DFT results

According to PBEsol, SnSi5 in P3m1, no. 156 has a lowest Γ-point phonon frequency excluding acoustic modes (imaginary reported as negative) of 65.98 cm⁻¹. According to PBEsol, LiNbO3-type lithium metatantalate has a lowest Γ-point phonon frequency excluding acoustic modes (imaginary reported as negative) of 140.5 cm⁻¹. According to PBEsol, ordered RbCuSe0.5Te0.5 in P4mm, no. 99 has a lowest Γ-point phonon frequency excluding acoustic modes (imaginary reported as negative) of -46.59 cm⁻¹. At the r2SCAN level, elpasolite caesium lithium yttrium chloride ([110] axis strained uniaxially by -1%) shows a lowest Γ-point phonon frequency excluding acoustic modes (imaginary reported as negative) of 48.04 cm⁻¹, an average electronic part of the relative permittivity of 2.817 and a n∞ (orientational average) of 1.678. In experiments on unstrained Cs2LiYCl6 (Fm-3m), the refractive index is 1.81 (at 305 nm). According to PBEsol, ideal β-cristobalite GeO2 in Fd-3m has a lowest Γ-point phonon frequency excluding acoustic modes (imaginary reported as negative) of -151.5 cm⁻¹ and an average electronic part of the relative permittivity of 2.379. As measured, GeO2 (P42/mnm) has an electronic permittivity of 4.4 (along c). According to PET-OMAD-S (machine-learned potential), GaGeSbTe4 in I-4m2, no. 119 has a lowest Γ-point phonon frequency excluding acoustic modes (imaginary reported as negative) of -71.03 cm⁻¹. According to PBE, Si2N2O (disilicon dinitride oxide) in Cmc2_1, no. 36 (at 15 GPa) has a lowest Γ-point phonon frequency excluding acoustic modes (imaginary reported as negative) of 214.8 cm⁻¹, an average electronic part of the relative permittivity of 3.530 and a n∞ (orientational average) of 1.879. As measured, Si2N2O (sinoite, Cmc21) at ambient pressure has a refractive index of 1.74 (at 589 nm, least principal value). According to PET-MAD-S 1.6 (machine-learned potential), TaNb2TiN4 in R3m has a lowest Γ-point phonon frequency excluding acoustic modes (imaginary reported as negative) of 98.27 cm⁻¹. At the SevenNet-0+D3(BJ) (machine-learned potential) level, ordered InP0.5As0.5 in R3m, no. 160 shows a lowest Γ-point phonon frequency excluding acoustic modes (imaginary reported as negative) of 54.25 cm⁻¹. According to PET-OMat-S (machine-learned potential), Mg4P2Se in P4/mmm, no. 123 has a lowest Γ-point phonon frequency excluding acoustic modes (imaginary reported as negative) of 52.97 cm⁻¹. At the PBEsol level, AgScS2 in R3m, no. 160 shows a lowest Γ-point phonon frequency excluding acoustic modes (imaginary reported as negative) of 51.07 cm⁻¹. According to PBE, fluorite-type tin(IV) oxide has a lowest Γ-point phonon frequency excluding acoustic modes (imaginary reported as negative) of 293.2 cm⁻¹. At the PET-OMat-S (machine-learned potential) level, ordered In0.5Al0.5Sb in P3m1, no. 156 (+1.8% shear, axes [11-20] and [0001]) shows a lowest Γ-point phonon frequency excluding acoustic modes (imaginary reported as negative) of 36.43 cm⁻¹. According to Stillinger-Weber (force field), ordered Cd0.4Zn0.6S0.6Se0.4 in R3m, no. 160 has a lowest Γ-point phonon frequency excluding acoustic modes (imaginary reported as negative) of 47.19 cm⁻¹. According to PBEsol, BaZrO3 (barium zirconium oxide) in I4/mcm, no. 140 ([001] axis strained uniaxially by -1%) has a lowest Γ-point phonon frequency excluding acoustic modes (imaginary reported as negative) of -49.57 cm⁻¹. According to r2SCAN, Al3NP2 in P3m1, no. 156 ((0001)-plane biaxial strain: -1.5%) has a lowest Γ-point phonon frequency excluding acoustic modes (imaginary reported as negative) of 97.68 cm⁻¹.